With PBEsol, we obtain for tetragonal AgAl (P4mm, No. 99) a volume of 16 Å³/atom. Measurements on AgAl (R-3m) find a volume of 17.18 Å³/atom (diffraction).
With LDA, we obtain for AuInS2 (R-3m) a volume of 23 Å³/atom.